compound	space group	case	theory	remark	result	lab value
corundum-type Mg4O9Ta2	-	-	PBEsol	-	electron effective mass 1.11 m_e	-
fcc Nb	-	-	PBE	-	density of states within about 0.2 eV of the Fermi level 1.532 states/eV per atom; mean Fermi velocity 4.894 10⁵ m/s	-
AlAs3In2	P3m1, #156	-	LDA	-	theoretical smallest direct gap 0.217 eV	-
AlCoPtTi	P4mm, #99	-	MACE-MPA-0 (machine-learned potential)	without LO-TO splitting	highest zone-center phonon 344 cm-1	-
CCsNS	Pnma, #62	(001) biaxial strain, ε = -0.5%	PBEsol	-	theoretical smallest direct gap 4.181 eV	-
LuO3Sc	P3m1, #156	-	HSE06	-	theoretical band gap 5.46 eV	-
Ga3InS2Se2	P3m1, #156	(0001) biaxial strain, ε = +1%	LDA	-	hole mass (harmonic mean over directions) 0.208 m_e; energy relative to the unstrained cell 1.684 meV/atom; mean in-plane stress, positive in tension 1.145 GPa	-
ordered GaSe0.5S0.5	R3m, #160	-	SevenNet-l3i5+D3(BJ) (machine-learned potential)	without LO-TO splitting	highest zone-center phonon 310 cm-1	GaSe0.5S0.5 (alloy, layered hexagonal, P63/mmc): highest zone-centre phonon = 340 cm⁻¹ (Raman spectroscopy)